First-principles data

| formula | space group | system | functional | remark | result | measured |
|---|---|---|---|---|---|---|
| Pb5STe4 | No. 139 | - | PET-OMat-S (machine-learned potential) | - | C44 10.85 GPa; isotropic Poisson ratio (VRH) 0.287 | - |
| Ga2InSb3 | No. 8 | - | PET-MAD-S 1.6+D3(BJ) (machine-learned potential) | - | G_VRH 26.53 GPa; polycrystalline Young's modulus (Hill) 67.08 GPa | - |
| HfSSe | No. 12 | - | GW (G₀W₀@PBE) | - | calculated lowest direct bandgap 1.400 eV | - |
| fluorite silicon(IV) oxide | - | - | PBE+D2 | doubtful: it includes the strain energy of another functional's geometry | relative energy E_rel (reference: Cc structure) 1192 meV/atom | - |
| Al8GaInP10 | No. 8 | - | PBE+D3(BJ) | - | directionally averaged hole effective mass (harmonic mean) 0.477 m_0 | - |
| Rb2NiO2 | I4/mmm | - | GGA-PBEsol | - | a-axis lattice constant 4.130 angstrom; unit-cell parameter c 12.96 angstrom; theoretical density 3.932 g/cc; ⟨d_NN⟩ 2.150 angstrom | a = 4.166, c = 13.146 Å (diffraction) |
| NbO5Ta | No. 6 | +2% biaxial strain in the (010) plane | GGA-PBE | - | mean atomic volume 14.6 Å3/atom | - |
| O9SeW2 | No. 123 | at 1.5 GPa | MACE-MPA-0 (machine-learned potential) | - | mean atomic volume 13.8 Å3/atom | - |
| Hg2ZnSTe2 | P3m1 | - | GGA-PBE | - | mean atomic volume 31.1 Å3/atom | - |
| omega-elemental tantalum | - | - | GGA-PBEsol | - | mean atomic volume 18.0 Å3/atom | Ta (P-421m): volume 18.41 Å³/atom (diffraction) |
| AuCoMn2 | No. 123 | - | GGA-PBE | not the ground state | calculated VBM–CBM gap 0.00 eV | - |
| CoMnNi6 | No. 123 | -1.5% uniaxial strain along [001] | GGA-PBE | - | electronic DOS in a window of about ±0.2 eV centered on the Fermi energy 1.148 states/eV per atom; degree of spin polarisation around E_F -65.09 %; largest local magnetic moment (spin contribution) 3.283 μB; elastic strain energy 1.155 meV/atom; uniaxial stress (+ tensile, − compressive) -2.355 GPa | - |
| Cl3FeRb | No. 194 | -1% biaxial strain in the (0001) plane | HSEsol | - | largest local magnetic moment (spin contribution) 3.635 μB | unstrained Cl3FeRb (P63/mmc): ordered moment 2 μB (for Fe, 1.6 K, neutron powder diffraction) |
| Fe3Ge2Mn3 | No. 187 | -4.5% uniaxial strain along [0001] | GGA-PBEsol | - | a-axis lattice constant 5.164 angstrom; unit-cell parameter c 3.898 angstrom; theoretical density 8.809 g/cc; ⟨d_NN⟩ 2.436 angstrom; d_min(Mn–first shell) 2.418 angstrom; longest center-to-vertex distance in the Mn coordination polyhedron 2.696 angstrom | - |
| Fe3Mn | No. 123 | - | GGA-PBE | - | electronic DOS in a window of about ±0.2 eV centered on the Fermi energy 1.129 states/eV per atom; Fermi velocity averaged over the Fermi surface 2.527 10⁵ m/s; degree of spin polarisation around E_F 53.29 %; largest local magnetic moment (spin contribution) 2.229 μB | - |
| Co3FePt2 | No. 156 | - | GGA-PBEsol | doubtful | electronic DOS in a window of about ±0.4 eV centered on the Fermi energy 1.033 states/eV per atom; degree of spin polarisation around E_F -41.54 % | - |